Crystal, Space group, Case, Functional, Result, observed
Sn₂CdMgS₄, Amm2, -, PBE, calculated density 3.561 g/cm³; mean distance to the closest neighbouring atom 2.553 Å; cell length a 3.770 Å; unit cell dimension b 10.98 Å; lattice parameter c 11.32 Å; mean distance between the S site and its first-shell neighbors 2.941 Å, -
Si3CSn2, P3m1, -, AM05, DOS within ~0.2 eV of EF 0.141 states/eV per atom, -
ZnCd₂S₃, Imm2, pressurized to 6 GPa, r2SCAN+D4, theoretical band gap 1.99 eV, -
HfGeSi₂O₈, P3m1, -, PBE, electron effective mass 0.64 m0, -
InScSe₃, -, 2D form, RPBE, theoretical band gap 0.76 eV, -
Sb₄Se₃SI₄, Pm, "+2% [100] uniaxial strain, lateral dimensions fixed", PBE+D3(BJ), electron effective mass 0.31 m0, -
Al₃NiCu, P3m1, -, PBE, ρλ along the c-axis 18.36 10⁻¹⁶ Ω m², -
lithium bismuthate (LiBiO₃), R3̄c, (0001) plane strained biaxially by -2%, MACE-MPA-0 (machine-learned potential), strain energy Es 6.258 meV/atom; avg. in-plane stress (+ = tension) -4.091 GPa, -
aluminum nitride (AlN), Fm3̄m, -, LDA (VWN), theoretical direct band gap 5.744 eV, "AlN (F-43m): smallest direct gap 5.93 eV (film, spectroscopic ellipsometry)"
V₂Ti₂Si₃Ge, Pm, -, LDA (VWN), DOS within ~0.2 eV of EF 0.707 states/eV per atom, -
GeTe, -, "sheet, +1.5% biaxial strain in its plane", RPBE, conduction band minimum below the vacuum level 3.40 eV, -
BiSbSTe₂, R3m, -, HSE06@PBE, theoretical direct band gap 0.177 eV, -